FeInO3 (R32) | SevenNet-0 (machine-learned potential) | lowest zone-center optical phonon frequency (negative if imaginary): 122.0 cm^-1
CdCrF4 (I4/mcm) | LDA+U | average electron effective mass: 0.49 m_0
C2HfSi (R3m) | PBEsol (remark: doubtful) | average electron effective mass: 0.46 m_0
FMo (Fm-3m), under 10 GPa pressure | PET-OMat-S (machine-learned potential) | cell volume per atom: 16 Å³/atom
HfSi4CGe4 (R3m) | LDA+SOC | electronic density of states near the Fermi level (within about 0.2 eV): 0.438 states/eV per atom
C3GeSn4 (P-4m2) | PBEsol | cell volume per atom: 19 Å³/atom
Li2O2Zn (P-3m1) | PBEsol | mass density: 4.271 g/cc | mean nearest-neighbour distance: 1.962 Å | cell length a: 3.128 Å | length of lattice vector c: 5.106 Å | ⟨d_NN⟩ (Zn site, 6-fold coordination): 2.180 Å
HfNbO4 (Pmmn) | PW91 | formation enthalpy: -3.0 eV per atom
Mo4SeTe7 (P3m1) | rev-vdW-DF2 | cell volume per atom: 25 Å³/atom
B8MoW3 (P3m1), -1.6% [0001] uniaxial strain | PBE | electronic density of states near the Fermi level (within about 0.4 eV): 0.271 states/eV per atom | ΔE vs. the undeformed cell: 4.854 meV atom⁻¹ | uniaxial stress σ (positive in tension): -10.39 GPa
alpha-quartz GeO2 (P3221) | mBJ | calculated direct gap E_g,dir: 5.961 eV [expt.: band gap 6.6 eV (hexagonal, quartz type)]
Cl2Li5PS4 (Amm2), uniaxial strain ∥ [010]: +1.5%, transverse dimensions constant | GW (G₀W₀@PBE) | calculated direct gap E_g,dir: 4.805 eV
InAlSbAs (R3m) | PET-MAD-S 1.6+D3(BJ) (machine-learned potential) (remark: without LO-TO splitting) | highest optical phonon frequency at Γ: 354 cm^-1
CoHfW (Fmmm) | CHGNet 0.3.0 (machine-learned potential) | cell volume per atom: 16 Å³/atom
Hf2Zr5N7 (C2/m), -2.4% biaxial strain in the (010) plane | PBEsol | electronic density of states near the Fermi level (within about 0.4 eV): 0.301 states/eV per atom | ΔE vs. the undeformed cell: 23.71 meV atom⁻¹ | average in-plane stress (tensile positive): -13.99 GPa
Al2CoRu (I4/mmm) | MACE-MPA-0 (machine-learned potential) | Voigt–Reuss–Hill shear modulus: 118.2 GPa | VRH-averaged elastic modulus E: 295.4 GPa | stiffness matrix element C11: 359.5 GPa | stiffness matrix element C12: 102.2 GPa | stiffness matrix element C13: 129.9 GPa | stiffness matrix element C33: 323.0 GPa
FeGe2 (Fmmm) | r2SCAN | electronic density of states near the Fermi level (within about 0.4 eV): 0.307 states/eV per atom | maximum site-projected spin moment: 1.862 μB [expt.: FeGe2 (I4/mcm): ordered moment 1.2 μB (for Fe)]
cubic zirconium nitride | LAK | stiffness matrix element C44: 124.1 GPa | polycrystalline Poisson's ratio ν (Hill average): 0.246 | polycrystalline longitudinal sound velocity: 8.004 km/s | v_t (polycrystal): 4.644 km/s | Debye temperature from elastic constants: 662.9 K [expt.: C44 138 GPa (295 K, neutron scattering), Poisson's ratio 0.25, Debye temperature 515 K (B1, calorimetric, computed per mole of metal atoms only, low-temperature specific heat)]
Zr4TiN5 (C2/m), +3% biaxial strain in the (001) plane | PBE | cell length a: 10.96 Å | unit-cell parameter b: 3.300 Å | length of lattice vector c: 7.774 Å | mass density: 6.597 g/cc | mean nearest-neighbour distance: 2.224 Å | distance from titanium to the closest atom in its first coordination shell: 2.214 Å
AlLuN3Sc (Imm2) | r2SCAN | hole conductivity effective mass (directional harmonic mean): 0.413 m_0
O2PbTeTi (Pmm2) | r2SCAN (remark: doubtful: it includes the strain energy of another functional's geometry) | formation enthalpy: -1.6 eV per atom
CuLiSb (P63mc) | SCAN (remark: doubtful: it includes the strain energy of another functional's geometry) | formation enthalpy: -0.3 eV per atom
HfTa2Nb2C5 (R3m) | SevenNet-0 (machine-learned potential) | bulk modulus B_0: 292 GPa
fluorite TiO2 (Fm-3m) | LDA | cell volume per atom: 9 Å³/atom [expt.: TiO2 (P42/mnm): volume 10.39 Å³/atom (diffraction)]
Mg2HgS2Se (P3m1) | TPSS | calculated direct gap E_g,dir: 0.787 eV
PbS2Zn (R3m) | PBE | formation enthalpy: -0.5 eV per atom
Sb2Se2Te, two-dimensional (2D) nanosheet | PBE (remark: doubtful) | IP: 5.0 eV
AlGaSb2 (P3m1) | PBEsol (remark: doubtful: the gap is so narrow that the bands may be crossed or inverted) | calculated bandgap energy: 0.1 eV
Ge9Si (I-4m2), +2.4% shear strain between [001] and [100] | PBE (remark: doubtful: the gap is so narrow that the bands may be crossed or inverted) | calculated direct gap E_g,dir: 0.169 eV
Si4TiW (Amm2) | PET-MAD-S 1.6 (machine-learned potential) (remark: without LO-TO splitting) | highest optical phonon frequency at Γ: 435 cm^-1
O5VW (Pmn21), under biaxial strain of +1.2% in the (001) plane | r2SCAN | magnetic moment: 0.1 μB per atom
Cd5S5SeZn (P2), -1.5% [001] uniaxial strain | HSE06@PBE | calculated bandgap energy: 2.0 eV